Computed values

WC predicts that Al₂Co₅Ti₃ in P4/mmm (under biaxial strain of +2.4% in the (001) plane) (remark: doubtful) has a magnetic moment of 0.0 μB per atom.

PBEsol predicts that BiMn₂Na₃O₆ in C2 (under biaxial strain of +1.5% in the (001) plane) has a magnetic moment of 0.0 μB per atom.

r²SCAN gives MnUBa₂O₆ in Fm3̄m a magnetic moment of 0.5 μB per atom.

PBEsol predicts that CoCr₅ in Cmmm (remark: doubtful) has a magnetic moment of 0.4 μB per atom.

BEEF-vdW gives CoRu₇ in R3̄m a magnetic moment of 0.3 μB per atom.

N12 predicts that IrBaGeO₆ in P312 has a magnetic moment of 0.3 μB per atom.

HSE06 gives FeY₈ in P6̄2m a magnetic moment of 0.2 μB per atom.

In the lab, MnSi (P213) shows a saturation moment per atom of 0.2 μB (magnetization measurement). AM05 gives B20 MnSi in P2₁3 a magnetic moment of 0.4 μB per atom.

HSE06 gives UNa₂F₆ in Immm a magnetic moment of 0.2 μB per atom.

HSE06 predicts that VCr₃Cu₂S₈ in R3̄m has a magnetic moment of 0.7 μB per atom.

LDA predicts that Ni₂Co₃Mn₃ in Immm has a magnetic moment of 1.5 μB per atom.

r²SCAN gives NpSi₂ in C2/c (under biaxial strain of +4.5% in the (001) plane) a magnetic moment of 0.0 μB per atom.

AM05 gives Rh₃Mn₂Sb in P3̄m1 (under biaxial strain of +3% in the (0001) plane) a magnetic moment of 1.6 μB per atom.

As measured, LaFeO3 (orthorhombic perovskite, Pnma) has a saturation moment per atom of 0.0088 μB (single crystal, in a saturating field, weak ferromagnetic moment of canted antiferromagnet). PBEsol+SOC gives LaFeO3 in R-3c (spins parallel) a magnetic moment of 0.6 μB per atom.

r²SCAN gives WC-type VC a magnetic moment of 0.4 μB per atom.

In experiments on Fe3Sn (P63/mmc), the saturation moment per atom is 1.7 μB (single crystal, 2 K, SQUID magnetometry). AM05 gives Fe3Sn in P63/mmc a magnetic moment of 1.6 μB per atom.